Computed values

Formula  Space group  measured  Theory  Result
KCuTe  #194  -  DD-r2SCANH with spin-orbit coupling  difference between the lowest direct and fundamental band gaps (E_dir − E_g) in DD-r2SCANH 0.00 eV
Ca2LaNbN4  Cm  -  DFT-r2SCAN  atomic volume 15.8 Å^3/atom
K2ZnI2F2  I4/mmm  -  optB86b-vdW  E_f -1.88 eV/atom
CdCrS2  #24  -  DFT-r2SCAN  electron effective mass for density of states calculations 1.19 m₀; minimum directional electron effective mass 0.75 m₀; heaviest principal electron mass 2.04 m₀; interband spacing to the next-higher band at the electron band edge 0.81 eV; m*_DOS,h 0.85 m₀; effective hole mass m_h* along the direction of smallest mass 0.45 m₀
K2Sn2O3  #199  -  DFT-HSE06  calculated VBM–CBM gap 1.74 eV
LiTiIn2  #65  -  DFT-r2SCAN  density ρ 6.15 g cm⁻³; cohesive energy (E_coh) 3.08 eV/atom; electronic density of states at the Fermi level N(E_F) 0.248 per eV per atom
Tl2TeCl6  #225  volume = 28.68 Å³/atom (diffraction)  r2SCAN+rVV10  atomic volume 27.8 Å^3/atom
tetragonal tin monophosphide  -  density = 5.68 g/cm³ (GeP type, tetragonal, high-pressure phase quenched to ambient, powder X-ray diffraction)  DFT-r2SCAN  density ρ 5.55 g cm⁻³; energy relative to the most stable decomposition products 17 meV/atom; electronic density of states at the Fermi level N(E_F) 0.24 per eV per atom
LaAcF6  #200  -  DFT-r2SCAN  static dielectric constant κ 27.3
LiMnAuTe2  P3m1  -  r2SCAN+rVV10  atomic volume 24.0 Å^3/atom
β-PbO2  P42/mnm  volume = 13.88 Å³/atom (diffraction)  DFT-r2SCAN  atomic volume 14.1 Å^3/atom
Pd3Hg  I4/mmm  -  r2SCAN+rVV10  atomic volume 15.9 Å^3/atom
ZrAuAl  #216  -  PBEsol, at 300 K with vibrations  PBEsol volume at 300 K including vibrational effects 20.54 Å^3/atom
potassium tetrahydroborate  #160  -  DFT-r2SCAN  high-frequency relative permittivity 2.06; minimum optical phonon frequency at q = 0 28 cm^-1; highest phonon frequency at Γ with the non-analytical term correction 2408 cm^-1
LiIrPtIn4  #123  -  DFT-r2SCAN  atomic volume 19.2 Å^3/atom
CsGeAs3O6  R3  -  DFT-r2SCAN  highest hole effective mass in any crystal direction 5.55 m₀; splitting between the top two valence bands at the VBM 0.70 eV; minimum interband spacing to the next-higher band over near-edge electron states 0.00 eV; minimum energy spacing between the highest and second-highest valence bands near the band edge 0.60 eV; energy of the lowest opposite-spin conduction state above the conduction band minimum 0.00 eV; energy separation between the VBM and the opposite-spin valence band edge 0.00 eV
NaZnP  #129  -  DFT-r2SCAN  E_f -0.53 eV/atom
YSnAs2  #123  -  r2SCAN+rVV10  density ρ 6.08 g cm⁻³; cohesive energy (E_coh) 4.35 eV/atom; electronic density of states at the Fermi level N(E_F) 0.235 per eV per atom
SrPt3As  #99  -  DFT-r2SCAN  E_f -0.78 eV/atom
Ra2Bi  #139  -  r2SCAN+rVV10  density ρ 7.48 g cm⁻³; energy relative to the most stable decomposition products 41 meV/atom; cohesive energy (E_coh) 2.82 eV/atom; electronic density of states at the Fermi level N(E_F) 0.43 per eV per atom
BaMo2N4  #82  -  DFT-r2SCAN  density ρ 4.59 g cm⁻³; energy relative to the most stable decomposition products 146 meV/atom; cohesive energy (E_coh) 5.27 eV/atom; electronic density of states at the Fermi level N(E_F) 0.50 per eV per atom
CdIn  #123  -  PBEsol, Reuss's bound at 300 K  Reuss lower bound on the bulk modulus at T = 300 K from GGA-PBEsol 40 GPa
A15 Ti3Ir  -  -  DFT-r2SCAN  density ρ 8.85 g cm⁻³; energy relative to the most stable decomposition products -32 meV/atom; electronic density of states at the Fermi level N(E_F) 0.93 per eV per atom
NaBC4O8  I-42m  -  G0W0@r2SCAN  calculated difference between the direct and fundamental G0W0 band gaps without excitonic effects 0.14 eV